HgS2 (Pa-3) / PET-MAD-S 1.6 (machine-learned potential) (remark: without LO-TO splitting) / highest zone-center phonon frequency 491 cm⁻¹
cubic zirconium dioxide / PBEsol (remark: without LO-TO splitting) / highest zone-center phonon frequency 564 cm⁻¹ [experimental value: ZrO2 (monoclinic, P21/c): highest zone-centre phonon 753 cm⁻¹ (powder, Raman spectroscopy)]
TaSnSi (P3212) / PET-OMat-S (machine-learned potential) (remark: without LO-TO splitting) / highest zone-center phonon frequency 311 cm⁻¹
CoPtPdNi (Pmmm) / PET-OMat-S (machine-learned potential) (remark: without LO-TO splitting) / highest zone-center phonon frequency 227 cm⁻¹
CoRuSn4 (P4/mmm) / RPBE (remark: without LO-TO splitting) / highest zone-center phonon frequency 179 cm⁻¹
InGaPSb (P3m1) / LDA (remark: without LO-TO splitting) / highest zone-center phonon frequency 338 cm⁻¹
Ce3Sn (Pm-3m), on the lattice of La3Sn / PET-OMat-S (machine-learned potential) (remark: without LO-TO splitting) / highest zone-center phonon frequency 94 cm⁻¹
SnSiO4 (Cmmm) / PBE (remark: without LO-TO splitting) / highest zone-center phonon frequency 802 cm⁻¹
RuRhCo2 (C2/m) / PET-OMat-S (machine-learned potential) (remark: without LO-TO splitting) / highest zone-center phonon frequency 240 cm⁻¹
Pb2SSe (R-3m) / LDA (remark: without LO-TO splitting) / highest zone-center phonon frequency 193 cm⁻¹
cubic potassium niobate / PBE (remark: without LO-TO splitting) / highest zone-center phonon frequency 466 cm⁻¹ [experimental value: highest zone-centre phonon 826 cm⁻¹ (cubic, 710 K, LO3 mode, IR reflectance)]
TiTaCo6 (P4/mmm) / EAM (force field) (remark: without LO-TO splitting) / highest zone-center phonon frequency 325 cm⁻¹
MgVCrO4 (Imma) / PET-OMat-S (machine-learned potential) (remark: without LO-TO splitting) / highest zone-center phonon frequency 644 cm⁻¹
B2 nickel monoaluminide / MEAM (force field) (remark: without LO-TO splitting) / highest zone-center phonon frequency 307 cm⁻¹
YLuO3 (P3m1), cell parameters taken from LaLuO3 / PBEsol (remark: without LO-TO splitting) / highest zone-center phonon frequency 477 cm⁻¹
carbon, sheet, uniaxial strain of +2% in the sheet plane, transverse to the shortest primitive vector, no Poisson relaxation / PBE (remark: doubtful: the k-mesh, or the interpolation on it, may be too coarse; without LO-TO splitting) / highest zone-center phonon frequency 1529 cm⁻¹